Calculated properties

PBE+D3(BJ) run on TaW2SnSe3S5 (#156), +2.4% biaxial strain parallel to (0001) (remark: doubtful: the k-mesh, or the interpolation on it, may be too coarse) finished: unit cell dimension c = 24.55 Å, mass density = 7.216 g/cm³, mean nearest-neighbour (NN) spacing = 2.518 Å, out-of-plane strain ε⊥ for the (0001) orientation = -1.597 %
r²SCAN+rVV10 run on BePbSSe (P3m1) finished: calculated minimum direct band gap = 0.871 eV
LDA run on GeBi2Te4 (#160) finished: atomic volume = 30.7 Å³ per atom; vs experimental value: GeBi2Te4 (R-3m): volume 29.61 Å³/atom (diffraction)
PET-OMAD-S (machine-learned potential) run on Ruddlesden–Popper Ba3Zr2O7 finished: atomic volume = 15.8 Å³ per atom